First-principles data

[HSE06] Ti2CuAl3 in R-3m: ΔE_f = -0.4 eV per atom
[r2SCAN] tetragonal Sb₂Al₃P₅ in I-4m2, at 3 gigapascals: lowest optical phonon frequency at Γ (imaginary shown as negative) = -51.96 cm⁻¹
[evGW@r2SCAN] trigonal Zn₅MgSe₆ in P3m1: computed bandgap = 3.1 eV
[r2SCAN] hexagonal Li3Sb in P63/mmc (remark: doubtful: the cell isn't fully relaxed): volume = 20 Å^3/atom; vs measured: volume 19.88 Å³/atom (diffraction)
[OFR2] RhPt in P4/mmm: N(E) within ~0.2 eV of E_F = 1.742 states/eV per atom
[PET-OMat-S (machine-learned potential)] trigonal Zn₃Cd₃S₂Se₄ in P3m1 (remark: without LO-TO splitting): highest-frequency Γ mode without LO–TO splitting = 299 cm⁻¹
[PBEsol] In2GaAsPSb in Cm, +3.38% shear strain between [100] and [010] (remark: without LO-TO splitting): highest-frequency Γ mode without LO–TO splitting = 336 cm⁻¹
[HSE06+D3(BJ)] Sb4Se3 in R-3m, +2% uniaxial strain along [1-100]: volume = 27 Å^3/atom
[AFQMC] LiAuF2 in R-3m: cohesive energy E_c = 3.664 eV per atom
[HSE06] Ba2AuAl2 in R-3m: ΔE_f = -0.4 eV per atom
[PET-OMat-S (machine-learned potential)] Sr2MnSnO6 in I4/m, -2.4% biaxial strain in the (001) plane: lowest optical phonon frequency at Γ (imaginary shown as negative) = 92.99 cm⁻¹
[PBEsol] hexagonal YBa in P6₃/mmc (remark: doubtful: two programs disagree under PBEsol): room-temperature resistivity = 78 μΩ cm
[GW (G₀W₀@HSE06)] orthorhombic ordered Ga₀.₅Al₀.₅N in Pmmn, biaxial ε_∥ = -1%, (100) plane: computed minimum direct band gap = 4.281 eV
[r2SCAN+D3(BJ)] monoclinic CdSrBaB₂O₆ in Cm: ΔE_f = -2.7 eV per atom
[r2SCAN] tetragonal ordered AlP₀.₄As₀.₆ in I-4m2, biaxial ε_∥ = -1%, (110) plane: total energy per atom referenced to zero strain = 1.774 meV atom⁻¹, average in-plane stress (tensile positive) = -1.311 GPa
[HSE12s] orthorhombic AlGaCuTi in Pmmm, same cell size and shape as HfCuGaAl: lowest optical phonon frequency at Γ (imaginary shown as negative) = 103.2 cm⁻¹
[PBEsol] rhombohedral MoNa₃O₃F₃ in R3, biaxial ε_∥ = -4.5%, (0001) plane: total energy per atom referenced to zero strain = 17.46 meV atom⁻¹, average in-plane stress (tensile positive) = -4.829 GPa
[LDA] hexagonal Zn₃PtMg₃Ge₂ in P-62m: N(E) within ~0.2 eV of E_F = 0.277 states/eV per atom
[LDA (VWN)] orthorhombic In in Cmcm: N(E) within ~0.2 eV of E_F = 0.463 states/eV per atom
[TM] hexagonal In₂As in P6₃/mmc (remark: doubtful): N(E) within ~0.2 eV of E_F = 0.325 states/eV per atom
[r2SCAN+SOC] cubic LiPd₇ in Fm-3m: N(E) within ~0.2 eV of E_F = 1.331 states/eV per atom
[GAM] hexagonal Zn₂Ti₆C in P-62m: volume = 15 Å^3/atom
[r2SCAN+D3(BJ)] NbZnI4 in C2/m: ΔE_f = -0.6 eV per atom
[MS2] InGa3As4 in I-42m: computed minimum direct band gap = 0.500 eV; vs measured: In0.25Ga0.75As (alloy, F-43m): band gap 1.18 eV (film, strained on GaAs, optical measurement)
[PET-OMat-S (machine-learned potential)] Nb4Cu in Fmmm: lowest optical phonon frequency at Γ (imaginary shown as negative) = 66.19 cm⁻¹
[evGW0@PBEsol] orthorhombic AgYSSe in Cmm2: computed bandgap = 1.8 eV
[HSE06] orthorhombic Ag₂SiSe₃ in Cmc2₁: computed bandgap = 1.6 eV
[PBEsol+DMFT] tetragonal VZrGe in I4/mmm: largest long-lived d-shell local moment in the paramagnetic state = 0.248 μB, largest equal-time local magnetic moment of any d shell = 1.881 μB, m*/m_band = 1.237
[PBEsol] K2NiF4-type ZnRb₂F₄: lowest optical phonon frequency at Γ (imaginary shown as negative) = 75.13 cm⁻¹
[vdW-DF3-opt1] layered MoLiO₂ in R-3m, at 2 gigapascals: volume = 9 Å^3/atom
[SOGGA] rhombohedral Zn₃Hg₂Pb₂Te₇ in R3m: computed minimum direct band gap = 0.780 eV
[r2SCAN] orthorhombic RuFe₂V₅ in Cmmm (remark: doubtful): computed bandgap = 0.0 eV